DFT results

With GGA-PBE, we obtain for ZnAg [No. 123] a DOS within ~0.2 eV of EF of 0.251 states/eV per atom and a Fermi velocity averaged over the Fermi surface of 14.33 10⁵ m/s.

Calculations on ordered NbGe0.5Sn0.5 [No. 156] with GGA-PBE yield an E_f of 0.3 eV/atom.

With GGA-PBE, we obtain for TiBi2PbO6 [No. 155] (under 6 GPa pressure) a reciprocal of the direction-averaged inverse hole effective mass of 0.659 m_0.

With r2SCAN meta-GGA, we obtain for Na2CO3 [C2/m] (+1.5% biaxial strain in the (001) plane) a unit cell dimension a of 8.944 Å, a unit-cell edge length b of 5.355 Å, a c-axis length of 5.876 Å, a density ρ of 2.569 g/cm3, a mean nearest-neighbour (NN) spacing of 1.665 Å and a smallest first-neighbour distance of oxygen of 1.288 Å. Measurements on Na2CO3 (C2/m) find a = 8.92, b = 5.245, c = 6.05 Å (single crystal, 295 K, single-crystal X-ray diffraction, on the paper's own axes). Measurements on unstrained Na2CO3 (monoclinic, C2/m) find a density of 2.533 g/cm³ (293 K).

With DFT-LDA, we obtain for AlGaZnO4 [No. 160] (+3.38% [11-20]/[1-100] shear strain) an effective mass of electrons of 0.28 m_0.

With DFT-LDA, we obtain for SnAg3 [No. 187] a DOS within ~0.2 eV of EF of 0.266 states/eV per atom and a Fermi velocity averaged over the Fermi surface of 12.32 10⁵ m/s.

With PET-OMAD-S (machine-learned potential), we obtain for Zn2MgS3 [No. 31] an E_f of -1.0 eV/atom.

With MACE-MPA-0 (machine-learned potential), we obtain for PbCaTiSnO6 [F-43m] a lowest zone-center optical phonon frequency (negative if imaginary) of -191.6 1/cm.

With r2SCAN meta-GGA, we obtain for In2Y3N5 [No. 166] an effective mass of electrons of 0.52 m_0.

With GW (G₀W₀@PBE), we obtain for NaCu3O2 [R-3m] (at 2.5 GPa) a calculated energy band gap of 2.5 eV.

With SCAN, we obtain for Sn2GeSiO8 [Cmm2] a calculated energy band gap of 2.1 eV.

With PBE+D3(BJ), we obtain for ordered AlSe0.5S0.5 [No. 156] a density ρ of 2.992 g/cm3, a mean nearest-neighbour (NN) spacing of 2.382 Å, a unit cell dimension a of 3.637 Å, a c-axis length of 15.99 Å and a ⟨d⟩ from the Al site to its 4 NNs of 2.428 Å.